Simulation summary

| Formula | Symmetry | Case | expt. | Theory | Remark | Result |
|---|---|---|---|---|---|---|
| TaMn2Ga | Fm-3m, cubic | - | - | r2SCAN meta-GGA | - | stiffness matrix element C12 94.53 GPa; stiffness matrix element C44 98.37 GPa; maximum local spin moment 3.168 Bohr magnetons; Poisson's ratio νH in the Hill approximation 0.274; polycrystalline P-wave velocity 4.349 km/s; S-wave velocity of the polycrystalline material 2.425 km/s |
| ordered VSe1.75S0.25 | P3m1, trigonal | spins alternating (0001) planes | - | MS-PBEl | - | magnetic moment per atom 0.00 μB per atom |
| Ta4ZrFe5 | P4/mmm, tetragonal | at 6 GPa | - | r2SCAN meta-GGA | - | density of states within about 0.2 eV of the Fermi energy 0.598 states/eV per atom; degree of spin polarisation around EF 57.82 %; polycrystalline shear modulus in the Voigt-Reuss-Hill approximation 86.96 GPa; Hill Young's modulus EH 230.2 GPa; stiffness matrix element C11 353.4 GPa; stiffness matrix element C12 152.2 GPa |
| Zr2IrPd3Si4 | P-4m2, tetragonal | - | - | PET-OMat-S (machine-learned potential) | without LO-TO splitting | maximum zone-center phonon frequency (no LO-TO splitting) 442 1/cm |
| chalcopyrite CuGaS2 | I-42d | +1.5% uniaxial strain along [100], other dimensions held | - | HSE06 hybrid DFT | - | ⟨dNN⟩ 2.309 angstrom; shortest Cu–X distance (X in the first shell) 2.339 angstrom; maximum first-shell Cu–neighbour separation r_max 2.340 angstrom |
| Ag7Al | P-1, triclinic | - | - | r2SCAN meta-GGA | - | E_form -0.02 eV atom⁻¹ |
| Sn3Sb2Se6 | P-31m, trigonal | +2.25% shear strain between [11-20] and [0001] | - | rev-vdW-DF2 | - | density of states within about 0.4 eV of the Fermi energy 0.161 states/eV per atom |
| Sc6In2N | Fm-3m, cubic | - | - | PET-OMat-S (machine-learned potential) | - | cell volume per atom 20.5 Å³ per atom |
| TiTaCo3Ir | R3m, rhombohedral | - | - | PET-OMat-S (machine-learned potential) | - | lowest zone-centre optic mode frequency (negative when imaginary) -72.64 1/cm |
| C16H10HgN4O2 | P-1, triclinic | at 2 GPa | - | rVV10 | - | harmonic mean of the directional hole effective masses 1.343 m_0 |
| B2 TiRu | - | -1% uniaxial strain along [111] | unstrained TiRu (Pm-3m): volume = 14.42 Å³/atom (diffraction) | DFT (PBEsol) | - | cell volume per atom 14.1 Å³ per atom |
| Be3N2 | P6_3/mmc, hexagonal | +3% biaxial strain in the (0001) plane | - | PET-OMAD-S (machine-learned potential) | - | strain-induced change in total energy 20.64 meV/atom; average in-plane normal stress (+ tensile, − compressive) 15.24 GPa |
| Nb2Ti2BiSb | I4mm, tetragonal | on the lattice of Hf2Ti2BiSb | - | r2SCAN meta-GGA | - | density of states within about 0.2 eV of the Fermi energy 0.794 states/eV per atom |
| V3Mn2Al | P4/mmm | - | - | DFT (PBEsol) | - | lowest zone-centre optic mode frequency (negative when imaginary) 126.1 1/cm |
| Ta6CrMo5 | Immm, orthorhombic | +3% biaxial strain in the (010) plane | - | WC | - | density of states within about 0.4 eV of the Fermi energy 0.839 states/eV per atom |
| TiAl4 | I4/m | - | - | HSE06 hybrid DFT | - | calculated bandgap 0.00 eV |
| Nb5Ru | P4/mmm, tetragonal | -1% biaxial strain in the (001) plane | - | SCAN+rVV10 | - | calculated bandgap 0.00 eV |
| CuCd2InS4 | Cm, monoclinic | - | - | r2SCAN meta-GGA | doubtful: the gap is so narrow that the bands may be inverted | harmonic mean of the directional hole effective masses 0.281 m_0 |
| Mn3AuN | P-4m2 | - | - | r2SCAN meta-GGA | - | cell volume per atom 13.2 Å³ per atom |
| C6H10Br2HgN2S4 | P-1, triclinic | at 3 GPa | - | rVV10 | - | electron effective mass m* 1.57 m_0 |
| Mg2Au5P2 | P4/mmm, tetragonal | on the lattice of Mg2Pd5P2 | - | r2SCAN meta-GGA | - | ⟨dNN⟩ 2.463 angstrom; average first-shell bond length around the Au site 2.694 angstrom |
| Au3AgIn3Bi2 | C222_1, orthorhombic | on the lattice of Au3AgIn3Sb2 | - | r2SCAN meta-GGA | - | ⟨dNN⟩ 2.801 angstrom |
| MgY2O4 | Cmce, orthorhombic | - | - | r2SCAN meta-GGA | - | cell volume per atom 12.2 Å³ per atom |
| C2F6Hg2O6S2 | P-1, triclinic | at 3 GPa | C2F6Hg2O6S2 (P-1) at ambient pressure: volume = 15.53 Å³/atom (diffraction) | DFT-LDA | - | cell volume per atom 12.1 Å³ per atom |
| SrCa2Te3 | P-3m1, trigonal | - | - | MN15-L | - | electron effective mass m* 0.36 m_0 |
| SnS2 | R-3m, rhombohedral | -2.4% uniaxial strain along [1-100] | - | DFT-LDA | - | strain-induced change in total energy 4.827 meV/atom; σ (uniaxial, tension positive) -2.881 GPa |
| Sr2RhFeSn2 | P-4m2, tetragonal | - | - | DFT (PBEsol) | not the ground state | magnetic moment per atom 0.36 μB per atom |
| Ca2MgCo2 | Immm, orthorhombic | - | - | r2SCAN meta-GGA | doubtful: it relaxed to a cell whose proportions differ from the given one's by over 8% | polycrystalline P-wave velocity 4.843 km/s; S-wave velocity of the polycrystalline material 2.758 km/s; ΘD (elastic) 326.9 K |
| ordered NaBr0.5I0.5 | R-3m, rhombohedral | - | - | DFT (PBEsol) | - | calculated lowest direct band-gap energy E_dir 3.240 eV |
| Cs2CuNiCl6 | P-3m1, trigonal | - | - | HSE06 hybrid DFT | - | maximum local spin moment 1.651 Bohr magnetons |
| Sc2IrNi2Pt | C2/c, monoclinic | +3.38% shear strain between [001] and [010] | - | HSE06 hybrid DFT | - | calculated bandgap 0.00 eV |
| InScB2N4 | I-42m | on the lattice of InGaB2N4 | - | MACE-MPA-0 (machine-learned potential) | - | polycrystalline shear modulus in the Voigt-Reuss-Hill approximation 49.26 GPa; Hill Young's modulus EH 138.9 GPa; stiffness matrix element C11 335.7 GPa; stiffness matrix element C12 213.4 GPa; stiffness matrix element C13 206.6 GPa; stiffness matrix element C33 402.6 GPa |